Task: estimate the r²SCAN result for TaNO in I41md (-1.5% biaxial strain in the (001) plane) (remark: without LO-TO splitting).
Answer: highest-frequency Γ mode without LO–TO splitting 786 1/cm
When unstrained TaNO (P21/c) is measured, the highest zone-centre phonon is 835 cm⁻¹ (powder, Raman at ambient conditions).

Task: estimate the r²SCAN result for CrB-type NbB in Cmcm (+0.8% biaxial strain in the (001) plane).
Answer: density of states N(E) averaged over approximately EF ± 0.2 eV 0.232 states/eV per atom, ⟨vF⟩ 6.117 10⁵ m/s, strain energy 2.618 meV atom⁻¹ and avg. in-plane stress (+ = tension) 4.514 GPa